With DFT-PBEsol, we obtain for TiWCP (P-6m2) (under uniaxial strain of +1% in the [0001] direction) a mean density of states in a window of roughly ±0.2 eV centred on E<sub>F</sub> of 0.409 states/eV per atom, an E<sub>strained</sub> − E<sub>unstrained</sub> of 0.961 meV atom⁻¹ and an applied uniaxial stress (σ > 0 for tension) of 2.563 GPa.
Calculations on W<sub>2</sub>MoN<sub>3</sub> (Amm2) with PET-OMAD-S (machine-learned potential) yield an average volume per atom of 10 Å³/atom.
With DFT-PBEsol, we obtain for CsHSO4 (P21/c) (-2.4% uniaxial strain along [100], other dimensions held) a m<sub>e</sub>* of 0.49 m_0.
With MACE-MPA-0 (machine-learned potential), we obtain for SrCaHfIrO<sub>6</sub> (I-4) (under uniaxial strain of +2.25% in the [100] direction) an E<sub>strained</sub> − E<sub>unstrained</sub> of 2.952 meV atom⁻¹ and an applied uniaxial stress (σ > 0 for tension) of 3.316 GPa.
With DFT-r2SCAN, we obtain for HfSn3O8 (P-42m) (at 6 GPa) an average volume per atom of 11 Å³/atom.
With DFT-PBE, we obtain for TiGe2 (Cmcm) (remark: doubtful) an electronic density of states at the Fermi level N(E<sub>F</sub>) of 0.308 states/eV per atom.
With DFT-PBEsol, we obtain for a 2D slab of CrMoO<sub>6</sub> (remark: without LO-TO splitting) a top zone-centre optical mode of 1068 cm⁻¹.
With DFT-PBE, we obtain for LiAgTa<sub>2</sub>O<sub>6</sub> (R3) a unit-cell parameter a of 5.421 Å, a c lattice constant of 14.01 Å, a D<sub>calc</sub> of 8.001 g/cm³ and an average distance from each atom to its closest neighbor of 2.009 Å.
Calculations on MnCoF<sub>4</sub> (Cmm2) with revPBE (remark: doubtful: it includes the strain energy of another functional's geometry) yield a formation energy from the elements of -1.9 eV atom⁻¹.
Calculations on PtPdGe (I-4m2) with PET-OMat-S (machine-learned potential) (remark: without LO-TO splitting) yield a top zone-centre optical mode of 215 cm⁻¹.
Calculations on SnSi<sub>3</sub>O<sub>8</sub> (P3) ((0001)-plane biaxial strain: -1.5%) with DFT-PBE yield a computed smallest direct gap of 3.667 eV.
Calculations on Mg<sub>3</sub>Hg<sub>2</sub>ZnSe<sub>6</sub> (P3m1) with DFT-PBE (remark: without LO-TO splitting) yield a top zone-centre optical mode of 304 cm⁻¹.
Calculations on Ta<sub>2</sub>NbSi<sub>6</sub> (C222) with WC yield an electronic density of states at the Fermi level N(E<sub>F</sub>) of 0.360 states/eV per atom.
With rev-vdW-DF2, we obtain for Zr<sub>2</sub>S<sub>3</sub>Te (Pmn2<sub>1</sub>) ((010)-plane biaxial strain: -2%) an E<sub>strained</sub> − E<sub>unstrained</sub> of 9.441 meV atom⁻¹ and a ⟨σ<sub>∥</sub>⟩ (tension positive) of -3.051 GPa.
Calculations on HfRhGe (P-62m) ((10-10)-plane biaxial strain: -1.5%) with PET-OMat-S (machine-learned potential) yield an average volume per atom of 16 Å³/atom.
With optB88-vdW, we obtain for Hf2Zr2NbN5 (I4/mmm) (remark: doubtful: it includes the strain energy of another functional's geometry) a formation energy from the elements of -1.9 eV atom⁻¹.
With DFT-PBE, we obtain for InGaPAs (I2<sub>1</sub>2<sub>1</sub>2<sub>1</sub>) (under uniaxial strain of -1% in the [010] direction) (remark: doubtful: the gap is so narrow that the bands may be inverted) a m<sub>e</sub>* of 0.02 m_0.
Calculations on TiGeO4 (P-421m) (-1.5% biaxial strain in the (001) plane) with DFT-r2SCAN yield an out-of-plane strain normal to (001) of 1.093 %.
Calculations on InAl2N3 (Immm) with SevenNet-l3i5 (machine-learned potential) yield an average volume per atom of 10 Å³/atom.
Calculations on NaCl-type LiH with PET-OMAD-S (machine-learned potential) yield a polycrystalline longitudinal sound velocity of 10.18 km s⁻¹, a transverse elastic wave velocity in the polycrystal of 6.668 km s⁻¹ and an elastic Debye temperature θ<sub>D</sub> of 1097 K. As measured, it has a longitudinal speed of sound of 10.15 km/s (polycrystal, 298 K, 7Li isotope, Voigt average of single-crystal constants, ultrasound), a transverse speed of sound of 7.18 km/s (polycrystal, 298 K, 6Li isotope, ultrasound) and a Debye temperature of 953 K (0 to 300 K, calorimetric, 7Li isotope, average over 0-300 K).
Calculations on Ga<sub>2</sub>PAs (Pmc2<sub>1</sub>) (under uniaxial strain of +2.4% in the [010] direction) with DFT-PBE yield an average volume per atom of 23 Å³/atom.
Calculations on BaMg<sub>2</sub>Bi<sub>2</sub> (P-3m1) (under uniaxial strain of +1.2% in the [0001] direction) with GLLB-SC yield a computed band gap E<sub>g</sub> of 1.5 eV.
With DFT-PBE, we obtain for LiLaAg<sub>2</sub> (P4/mmm) an elastic Debye temperature θ<sub>D</sub> of 180.9 K.
Calculations on TiNb (Cmmm) with PET-OMat-S (machine-learned potential) yield a G<sub>Hill</sub> of 24.95 GPa, a Young's modulus (Voigt–Reuss–Hill average) of 70.30 GPa, a Poisson's ratio from the Hill-averaged bulk and shear moduli of 0.409, a polycrystalline longitudinal sound velocity of 4.946 km s⁻¹, a transverse elastic wave velocity in the polycrystal of 1.943 km s⁻¹ and an elastic Debye temperature θ<sub>D</sub> of 251.7 K. When TiNb (alloy, Im-3m) is measured, the Debye temperature is 236 K (calorimetric, low-temperature specific heat). When Ti0.5Nb0.5 (alloy, β, Im-3m) is measured, the Young's modulus is 85 GPa (polycrystal, annealed 800 °C, water quenched).